Calculated properties

Crystal & Space group & System & Method & Remark & Result & measured \\
\hline
stannite-type Cu2CdSnSe4 & - & copper-site tungsten (WCu), substituted fraction x = 1/8 & DFT-r2SCAN & - & cell length a 5.862 Å; cell length c 11.75 Å; average distance from the dopant site to its 4 nearest neighbors 2.410 Å; volume change per atom 2.741 % & - \\
chalcopyrite CuBSe2 & I-42d & Zr substituting for Cu, 1 in 8 & DFT-PBEsol & - & total magnetization of the cell 1.076 μ_B; maximum spin magnetic moment on a single atom 0.435 μ_B & - \\
Cr2WMoN4 & P-6m2, #187 & - & DFT-PBEsol & without LO-TO splitting & highest-frequency Γ mode without LO–TO splitting 631 cm-1 & - \\
Ta3NbAu8 & Immm, #71 & - & DFT-r2SCAN & - & bulk elastic modulus 205 GPa & - \\
TiNb7 & I4/mmm & (100) surface, 11.5 Å film & DFT-HSE06 & - & calculated VBM–CBM gap 0.00 eV & bulk Nb0.875Ti0.125 (alloy, Im-3m): band gap 0 eV (a metal, no gap) \\
MnBiVO5 & P1 & Cr substituting for Mn, 1 in 4 & DD-r2SCANH & - & calculated largest energy gap near the Fermi level 2.513 eV; calculated HOMO-LUMO energy gap ΔEHL 2.513 eV; total magnetization of the cell 1 μ_B; maximum spin magnetic moment on a single atom 4.385 μ_B & undoped MnBiVO5 (P-1): band gap 1.8 eV (powder, diffuse reflectance) \\
CoPd & - & (0001) thin film, around 8 Å thick, {111} surface in the parent cubic setting, substitutional Ag on the outermost Pd sites & DFT-HSE06 & doubtful & work function 4.33 eV & - \\
Heusler FeCo2Ge & - & cobalt-site iridium (IrCo), substituted fraction x = 1/16 & DFT-r2SCAN & - & total magnetization of the cell 48 μ_B; maximum spin magnetic moment on a single atom 3.181 μ_B & - \\